DFT results

We ran vdW-DF-cx on CuW (space group P4/nmm) and found that its theoretical band-gap energy is 0.00 eV.
We ran HSE06@PBE on a (110)-oriented surface of thortveitite-type O7Si2Y2 (t_film = 16.1 Å) and found that its theoretical band-gap energy is 5.97 eV.
We ran HSE06 on a (110)-oriented surface of PbSn4Te5 (space group I4/mmm) (t_film = 12.9 Å) and found that its theoretical band-gap energy is 0.96 eV.
When a film, in (110) orientation, of Ta (approximately 14 Å thick, with Fe on the outermost Ta sites) is calculated with GGA-PBE, the theoretical band-gap energy is 0.00 eV.
We ran GGA-PBEsol on a (100)-oriented surface of BiCuOTe (space group P4/nmm) (t_film = 8.0 Å) (remark: doubtful: the gap is so narrow that the bands may be crossed or inverted) and found that its theoretical band-gap energy is 0.07 eV. Experiment gives bulk BiCuOTe (P4/nmm) a band gap of 0.4 eV (optical measurement).
When zinc-blende GaAs (space group F-43m) is calculated with RPBE, the theoretical band-gap energy is 0.50 eV. When GaAs (F-43m) is measured, the band gap is 1.42 eV (cubic, direct).
We ran HSE06 on Sc2YInAl2N6 (space group P1) and found that its theoretical band-gap energy is 3.54 eV.
We ran HSE06 on a (110)-oriented surface of BrCl5K6 (space group P2/m) (t_film = 3.9 Å) and found that its theoretical band-gap energy is 4.88 eV.
We ran GGA-PBE on the (11-20) surface of AuCoAs2 (space group P-3m1) (5.8 Å film) and found that its theoretical band-gap energy is 0.00 eV.
When AlAs2Ga2Sb (space group P3m1) is calculated with PBE+D3, the theoretical band-gap energy is 0.00 eV.
When zincblende Si0.5Ge0.5 is calculated with r²SCAN, the theoretical band-gap energy is 0.78 eV. Experiment gives Si0.5Ge0.5 (alloy, amorphous) an optical gap of 1.43 eV (film, hydrogenated a-Si,Ge:H, about 50 at.% Ge, magnetron sputtered, Tauc plot).
When 2H-SiC (space group P63mc) is calculated with HSE03, the theoretical band-gap energy is 2.95 eV. In experiments on SiC (P63mc), the band gap is 3.3 eV (2H).